| Crystal | Symmetry | Case | Theory | Result | observed |
|---|---|---|---|---|---|
| FePt2 | I4/mmm, No. 139 | - | r2SCAN meta-GGA | K0 234 GPa | - |
| SiTe | Cmc21, No. 36 | - | AFQMC on cohesion (with the RPA's size correction) | AFQMC cohesive energy 3.619 eV atom⁻¹; fraction of the cohesive energy due to electron correlation 50 % | - |
| MnP-type PtGe | Pnma, No. 62 | - | r2SCAN meta-GGA | K0 160 GPa | - |
| yavapaiite-type BaHf(PO4)2 | - | - | r2SCAN+rVV10 | volume 14.6 Å³/atom | - |
| tetragonal AgInSe2 | - | - | r2SCAN meta-GGA | volumetric mass density 5.63 g/cm³; formation energy with respect to competing phases -34 meV per atom; E_coh 3.12 eV atom⁻¹ | density = 5.81 g/cm³ (chalcopyrite, X-ray), cohesive energy = 3.122 eV per atom (heat of atomization) |
| (113) MgFePt6 surface | P4/mmm, No. 123 | - | r2SCAN meta-GGA | workfunction 4.96 eV | - |
| MoNi4As2 | P42/mnm, No. 136 | - | r2SCAN meta-GGA | shear modulus 61 GPa; Young modulus 168 GPa | - |
| (130) SrIr4B4 surface | P42/n, No. 86 | - | DFT (PBEsol) | γ_surf 1.67 J/m² | - |
| molybdenite (MoS2) | P63/mmc, No. 194 | - | HSE06 hybrid DFT | computed minimum direct energy gap 2.08 eV | - |
| Fe2ReAl | P4/mmm, No. 123 | - | r2SCAN meta-GGA | net magnetic moment μ 0.00 μB/atom | - |
| Sc7In3N2 | I4/mmm, No. 139 | - | r2SCAN meta-GGA | net magnetic moment μ 0.00 μB/atom | - |
| ScFeAl | Amm2, No. 38 | compare: elements | BEEF-vdW | DFT formation energy E_form (BEEF-vdW) -0.396 eV atom⁻¹; formation energy uncertainty from the BEEF-vdW ensemble 0.042 eV atom⁻¹ | - |
| (031) Y3Rh surface | Pnma, No. 62 | - | r2SCAN meta-GGA | workfunction 3.31 eV | - |
| Ag3TiTe4 | P-43m, No. 215 | - | r2SCAN+rVV10 | volumetric mass density 5.72 g/cm³; formation energy with respect to competing phases 82 meV per atom; E_coh 3.33 eV atom⁻¹; electronic DOS g(EF) 1.02 per eV per atom | - |
| (111) KAg9Al2 surface | I41/amd, No. 141 | - | r2SCAN meta-GGA | γ_surf 0.86 J/m² | - |
| YZr2N | Cmmm, No. 65 | - | r2SCAN meta-GGA | shear modulus 61 GPa; Young modulus 151 GPa | - |
| TiPd2Al3 | P-3m1 | - | r2SCAN meta-GGA | maximum local magnetic moment 0.92 μ_B; spontaneous magnetization 0.00 T; absolute value of the spin polarization at EF 0.00 %; E(lowest non-FM order) − E(FM) -38 meV per magnetic atom | - |
| chalcopyrite MgSiAs2 | I-42d | - | HSE06, with r2SCAN's spin-orbit correction | computed absorber band gap in the cell 1.77 eV | band gap = 1.83 eV |
| rocksalt YN | - | - | r2SCAN meta-GGA | E_form -1.96 eV atom⁻¹ | formation enthalpy = -71.5 kcal/mol (fcc, 298 K) |
| SrCa3O4 | R-3m, No. 166 | - | r2SCAN meta-GGA | volumetric mass density 3.87 g/cm³; formation energy with respect to competing phases 21 meV per atom; E_coh 5.56 eV atom⁻¹ | - |
| FeGaSn | Fddd, No. 70 | - | r2SCAN meta-GGA | E_form 0.06 eV atom⁻¹ | - |
| (010) Hf2Ni3Ga5 surface | Cmc21, No. 36 | no spin | r2SCAN meta-GGA | workfunction 4.62 eV | - |
| BaMg2Se3 | Immm, No. 71 | - | derived from diffusion Monte Carlo on cohesion (with LDA's fixed nodes) and from the RPA on formation and cohesion (on r2SCAN's orbitals) | amount by which the random phase approximation underestimates the cohesive energy 0.21 eV atom⁻¹ | - |
| Ag2CdSnTe4 | I-42m, No. 121 | - | r2SCAN+rVV10 | net magnetic moment μ 0.00 μB/atom | - |
| T2-MgAl2C2 | P-3m1 | - | r2SCAN meta-GGA | shear modulus 101 GPa; Young modulus 245 GPa | - |
| Fe3NiP2 | Pmc21, No. 26 | - | r2SCAN+DMFT at 600 K with a fixed double counting, paramagnetic | paramagnetic DMFT band gap 0.0 eV; maximum root-mean-square z component of the instantaneous local moment in DMFT 1.97 μ_B; largest long-lived local moment of the paramagnet along a single axis from dynamical mean-field theory 1.08 μ_B | - |
| Y2PtSi2 | C2/m, No. 12 | - | r2SCAN, harmonic | r2SCAN-calculated lowest optical vibrational frequency at Γ (minus sign for imaginary modes) 60 1/cm; r2SCAN frequency of the highest-lying Γ phonon before the LO-TO correction 354 1/cm; r2SCAN frequency of the softest cell-doubling mode (imaginary shown as negative) 38 1/cm; wavenumber of the largest imaginary mode at the r²SCAN level (written as negative, 0 if absent) 0 1/cm; maximum phonon wavenumber at the r2SCAN level 371 1/cm; ⟨ωph⟩ (r2SCAN) 182 1/cm | - |
| (11-1) Hg4SiS6 surface | Cc, No. 9 | - | r2SCAN meta-GGA | γ_surf 0.26 J/m² | - |
| TiV7 | R-3m, No. 166 | - | DFT (PBEsol) | shear modulus 28 GPa; Young modulus 80 GPa | - |
| CaRuO4 | Pbcn | - | r2SCAN+DMFT at 600 K, paramagnetic | maximum root-mean-square z component of the instantaneous local moment in DMFT 1.95 μ_B; largest long-lived local moment of the paramagnet along a single axis from dynamical mean-field theory 1.26 μ_B; computed energy gap of the paramagnetic state from dynamical mean-field theory 0.0 eV | - |
| CdHfO3 | Pnma, No. 62 | - | G₀W₀@r2SCAN, before the exciton | computed G0W0 band gap without excitonic effects 4.29 eV | - |
| Y6MnBi2 | P-62m, No. 189 | - | r2SCAN meta-GGA | E_form -0.58 eV atom⁻¹ | - |